We ran r²SCAN on spinel CdIn2O4 and found that its low-frequency dielectric constant is 10.3.

We ran r²SCAN on the niobium vanadium oxide NbVO5 in Pmn21 (under biaxial strain of +0.8% in the (001) plane) and found that its low-frequency dielectric constant is 70.2.

We ran r²SCAN on Ba3SrAu2O4I2 in Cm and found that its low-frequency dielectric constant is 8.5.

We ran r²SCAN on corundum-type Ga2O3 (uniaxial strain ∥ [1-100]: +4.5%) and found that its low-frequency dielectric constant is 15.7. When Ga2O3 (alpha, corundum, R-3c) is measured, the static permittivity is 18.01 (film, along c, 300 K, infrared ellipsometry with LST relation).

We ran GGA-PBEsol on the lithium calcium bromide Li2CaBr4 in C2/m and found that its low-frequency dielectric constant is 6.1.

When the strontium platinum tungsten oxide SrPtWO6 in P312 is calculated with GGA-PBEsol, the low-frequency dielectric constant is 13.5.

When Mg2GeO4 in Cmc21 is calculated with GGA-PBEsol, the low-frequency dielectric constant is 19.8.

When Zn4SSe2Te in Pmm2 is calculated with GGA-PBEsol (remark: doubtful), the low-frequency dielectric constant is 10.6.

We ran GGA-PBEsol on the barium lithium silver phosphide Ba4Li3AgP4 in Imm2 (remark: doubtful) and found that its low-frequency dielectric constant is 28.0.

We ran GGA-PBEsol on AgPO3 in C2/m (remark: doubtful) and found that its low-frequency dielectric constant is 10.3.

When the barium strontium sulfide Ba2SrS3 in P-3m1 is calculated with GGA-PBEsol, the low-frequency dielectric constant is 13.6.

When CaCu2SiS4 in I-42m (uniaxial strain ∥ [100]: -0.8%) is calculated with GGA-PBEsol, the low-frequency dielectric constant is 10.6.